Simulation summary

NaLiV2S4 (P-3m1, No. 164) was studied in DFT (PBEsol) (remark: doubtful), where its mean electronic dielectric constant ε∞ equals 14.41 and its long-wavelength refractive index n∞ averaged over polarisation directions equals 3.796.

Mo6Al7 (R-3m, No. 166) was studied in DFT (PBEsol), where its volume equals 15 Å3/atom.

Ge3Si4C3 (Cm, No. 8) (biaxially strained by +1.5% in the (100) plane) was studied in r²SCAN-L, where its average DOS within approximately ±0.2 eV of the Fermi level equals 0.081 states/eV per atom.

Within DFT (r2SCAN), Cr3Ge (Fm-3m, No. 225) (biaxially strained by +1% in the (111) plane) is found to have a volume of 13 Å3/atom.

hexagonal LiO (P63/mmc) (-1.5% uniaxial strain along [1-100]) was studied in MACE-MPA-0 (machine-learned potential), where its energy relative to the unstrained structure equals 0.865 meV atom⁻¹ and its uniaxial stress σ (positive in tension) equals -2.141 GPa.

TiIr7 (Fm-3m, No. 225) was studied in GFN1-xTB (tight binding), where its Hill shear modulus equals 126.8 GPa, its Hill-averaged Young's modulus equals 311.9 GPa, its elastic constant C11 equals 328.7 GPa, its elastic constant C12 equals 123.7 GPa, its elastic constant C44 equals 146.3 GPa and its Voigt-Reuss-Hill Poisson ratio ν_VRH equals 0.229.

C2H6N10S2 (P-1, No. 2) was studied in r²SCAN-L, where its hole effective mass (harmonic mean over directions) equals 1.661 m_0.

Within DFT (r2SCAN), Al2TaNbO8 (P2, No. 3) is found to have a theoretical density of 6.282 g/cm³, a mean nearest-neighbour (NN) spacing of 1.893 Å, a unit cell dimension a of 4.532 Å, a b-axis length of 5.453 Å, a c lattice constant of 4.877 Å and a lattice angle β of the conventional cell of 91.64 degrees.

BeCu2SnSe4 (Ama2, No. 40) was studied in PET-OMat-S (machine-learned potential), where its Hill shear modulus equals 19.01 GPa, its Hill-averaged Young's modulus equals 51.10 GPa, its highest Gamma-point phonon wavenumber of the calculated cell equals 507.8 cm⁻¹, its relative energy vs. I-4 ordering equals 59.34 meV atom⁻¹, its Voigt-Reuss-Hill Poisson ratio ν_VRH equals 0.344 and its longitudinal sound speed in the polycrystalline material equals 3.873 km/s.

Within hybrid DFT (HSE06), Ba3W2N6 (I4/mmm, No. 139) is found to have a calculated bandgap energy of 0.0 eV.

Cs2VCl5Br (I4mm, No. 107) was studied in MS-B86bl, where its net magnetic moment μ equals 0.1 Bohr magnetons per atom.

ReW3S4Te4 (Pm, No. 6) was studied in SOGGA, where its average DOS within approximately ±0.4 eV of the Fermi level equals 0.246 states/eV per atom.

HfTa2AlC4 (P1, No. 1) (P1 ordered phase, 58% dissimilar pairs) was studied in rMS-RPBEl (remark: doubtful: it includes the strain energy of another functional's geometry), where its E_form equals -0.5 eV per atom.

Within PET-OMat-S+D3(BJ) (machine-learned potential), gray As (R-3m, No. 166) (biaxially strained by -2.4% in the (0001) plane) (remark: doubtful: it relaxed to a cell whose proportions differ from the given one's by over 8%) is found to have a volume of 21 Å3/atom. In experiments on unstrained As (R-3m), the volume is 21.53 Å³/atom (diffraction).

Within DFT (PBEsol), In5AlSb3As3 (P3m1, No. 156) (remark: doubtful) is found to have a theoretical density of 5.404 g/cm³.

Ge2MnSe4 (C2/m, No. 12) (spin spiral with a rotation angle of 120°) was studied in optB86b-vdW (remark: doubtful), where its ΔE vs. the calculation with initially parallel spins equals 17.50 meV per Mn atom.

C4H5NO3 (P2_12_12_1, No. 19) (under 4 GPa) was studied in HSE06+D3, where its unit cell dimension a equals 5.132 Å, its b-axis length equals 6.701 Å, its c lattice constant equals 11.74 Å, its theoretical density equals 1.893 g/cm³, its mean nearest-neighbour (NN) spacing equals 1.134 Å and its shortest center-to-vertex distance in the H coordination polyhedron equals 1.010 Å. When C4H5NO3 (P212121) is measured, a = 5.427, b = 7.242, c = 12.445 Å (133 K, diffraction, on the paper's own axes).

As2SO5 (Cm, No. 8) (under 5 GPa) was studied in MACE-MPA-0 (machine-learned potential), where its volume equals 13 Å3/atom.

Within revTPSS, LuAl2GaN4 (Cmmm, No. 65) is found to have a volume of 10 Å3/atom.

Within DFT (PBEsol), AgYIn2I6 (R3) is found to have an E_form of -0.9 eV per atom.

InBi (P4/nmm, No. 129) was studied in PBEsol+D3(BJ), where its average DOS within approximately ±0.2 eV of the Fermi level equals 0.291 states/eV per atom and its average Fermi velocity equals 6.614 10⁵ m/s.

Fe3Pd2Ni (Imma, No. 74) (biaxially strained by +1.6% in the (001) plane) was studied in DFT (PBEsol), where its calculated bandgap energy equals 0.0 eV.

La5Ga2Sn (I4/mcm) was studied in PET-OMat-S (machine-learned potential), where its volume equals 31 Å3/atom.

C7H5NO5 (P-1, No. 2) (biaxially strained by +1.5% in the (001) plane) was studied in HSE06+D3, where its calculated smallest direct gap equals 3.658 eV.